First-principles data

HSEsol run on GaBS3 (Cc) finished: calculated band-gap energy = 2.94 eV
GGA-PBE run on cubic Ce3PbP (Pm-3m, no. 221) finished: formation enthalpy = -0.63 eV/atom
G0W0 from r2SCAN run on AgMnF3 (I4/mcm), start: r²SCAN finished: G₀W₀(r²SCAN) bandgap = 3.09 eV, smallest direct QP gap between same-spin bands from single-shot GW on r2SCAN = 3.14 eV, CBM exchange splitting ΔE_ex (G₀W₀/r²SCAN) = 0.00 eV, valence band edge spin splitting (G0W0 on r2SCAN) = 0.00 eV
r2SCAN+rVV10 run on KVOF3 (Amm2) finished: calculated density = 3.04 g/cc, formation energy with respect to competing phases = 48 meV per atom, cohesive energy (E_coh) = 4.97 eV/atom
HSEsol run on Cs2AgIBr2 (Cmc21) finished: calculated band-gap energy = 3.42 eV [experimental value: Cs2AgIBr2 (Pnma): optical gap = 3.53 eV (powder, UV-vis spectrum)]
the Bethe-Salpeter equation (on r2SCAN's bands) run on alpha-quartz-type BPO4 finished: BSE binding energy of the lowest singlet exciton = 1.163 eV, energy of the first non-dark singlet exciton relative to the lowest singlet = 78 meV, energy of the lowest singlet exciton relative to the lowest triplet = 471.4 meV
GGA-PBE run on Hf3Te2 (I4/mmm) finished: net spin moment = 0.00 Bohr magnetons per atom
PBEsol+DMFT at 600 K, paramagnetic run on tetragonal KBaRuO4 (P4/nmm, no. 129), double counting: following, kelvin: 600 finished: PM-phase electronic gap within DMFT = 0.0 eV, largest long-lived local moment along one axis in paramagnetic DMFT = 2.0 Bohr magnetons, largest unscreened (instantaneous) local moment along one axis within DMFT = 2.41 Bohr magnetons
GGA-PBEsol run on monoclinic Li4CuCl5 (P2/m, no. 10) finished: calculated density = 2.65 g/cc
GGA-PBE run on GdWB4 (Cmmm) finished: calculated density = 9.88 g/cc, formation energy with respect to competing phases = 6 meV per atom, cohesive energy (E_coh) = 6.75 eV/atom, DOS at the Fermi level = 0.06 per eV per atom
r²SCAN run on tetragonal BaReN2 (P4/mmm, no. 123) finished: shear modulus μ = 87.4 GPa, Young modulus = 218 GPa
r²SCAN run on Na2FeTeO6 (C2/c) finished: largest atomic magnetic moment = 3.12 Bohr magnetons, magnetisation μ_0M = 0.00 T, ferromagnetic stabilization energy relative to the lowest competing magnetic order = -0.3 meV per magnetic atom